2H-WSe2 (P63/mmc), at 1.5 GPa
functional: PBEsol on HSE06 bands + SOC
hole mobility at 300 K (mean over directions): 555.6 cm²/(V s)
hole mobility at 300 K (in the basal plane): 651.2 cm²/(V s)
hole mobility at 300 K (along c): 364.4 cm²/(V s)
measured: WSe2 (P63/mmc): hole mobility 178 cm²/(V s) (4.3e+16 carriers per cm³, in the basal plane, 295 K, Hall mobility, van der Pauw Hall effect), hole mobility 80 cm²/(V s) (1e+16 carriers per cm³, 295 K, Hall mobility, Hall coefficient and conductivity); WSe2 (P63/mmc) at ambient pressure: hole mobility 80 cm²/(V s)

SnPtS4 (P-3m1), at 0.5 GPa
functional: PBEsol on HSE06 bands + SOC
remark: doubtful
hole mobility at 300 K (mean over directions): 18.14 cm²/(V s)
hole mobility at 300 K (in the basal plane): 14.61 cm²/(V s)
hole mobility at 300 K (along c): 25.19 cm²/(V s)

Si3GeSn2 (I-4m2), +1% biaxial strain in the (001) plane
functional: PBEsol on HSE06 bands + SOC
hole mobility at 300 K (mean over directions): 2466 cm²/(V s)
hole mobility at 300 K (in the strained plane, on average): 2206 cm²/(V s)
hole mobility at 300 K (normal to the strained plane): 2987 cm²/(V s)

half-Heusler ZrIrSb, -2.4% isotropic strain within the (001) plane
functional: PBEsol on HSE06 bands + SOC
hole mobility at 300 K (mean over directions): 307.8 cm²/(V s)
hole mobility at 300 K (in the strained plane, on average): 318.9 cm²/(V s)
hole mobility at 300 K (normal to the strained plane): 285.5 cm²/(V s)

AlBP2 (P-4m2), at 12 GPa
functional: PBEsol on HSE06 bands + SOC
hole mobility at 300 K (mean over directions): 536.0 cm²/(V s)
hole mobility at 300 K (in the basal plane): 537.0 cm²/(V s)

Sn2GeSi5 (#111), uniaxially strained by +4.5% along [110]
functional: PBEsol on HSE06 bands + SOC
remark: doubtful
hole mobility at 300 K (mean over directions): 1847 cm²/(V s)
hole mobility at 300 K (along the stress): 329.5 cm²/(V s)
hole mobility at 300 K (across the stress, on average): 2605 cm²/(V s)

SiGe (#187), under an applied pressure of 6 GPa
functional: PBEsol on HSE06 bands + SOC
remark: doubtful
hole mobility at 300 K (mean over directions): 6504 cm²/(V s)
hole mobility at 300 K (in the basal plane): 8349 cm²/(V s)

TaN (#109), +2.4% isotropic strain within the (001) plane
functional: PBEsol on HSE06 bands + SOC
hole mobility at 300 K (mean over directions): 3307 cm²/(V s)
hole mobility at 300 K (in the strained plane, on average): 4023 cm²/(V s)
hole mobility at 300 K (normal to the strained plane): 1875 cm²/(V s)

TiSi2C3 (P3m1), at 5 GPa
functional: PBEsol on HSE06 bands + SOC
hole mobility at 300 K (mean over directions): 100.3 cm²/(V s)
hole mobility at 300 K (along c): 50.53 cm²/(V s)

α-SnS (#62)
functional: PBEsol on HSE06 bands + SOC
remark: doubtful
hole mobility at 300 K (mean over directions): 36.77 cm²/(V s)
hole mobility at 300 K (normal to the strained plane): 51.69 cm²/(V s)
measured: hole mobility 90 cm²/(V s) (orthorhombic, distorted NaCl, 300 K)

NbPtGa (#216), uniaxially strained by +2% along [001]
functional: PBEsol on HSE06 bands + SOC
hole mobility at 300 K (mean over directions): 1412 cm²/(V s)
hole mobility at 300 K (along the stress): 778.7 cm²/(V s)
hole mobility at 300 K (across the stress, on average): 1729 cm²/(V s)

BSe (#166), -2% isotropic strain within the (0001) plane
functional: PBEsol on HSE06 bands + SOC
remark: doubtful
hole mobility at 300 K (mean over directions): 249.2 cm²/(V s)
hole mobility at 300 K (normal to the strained plane): 492.9 cm²/(V s)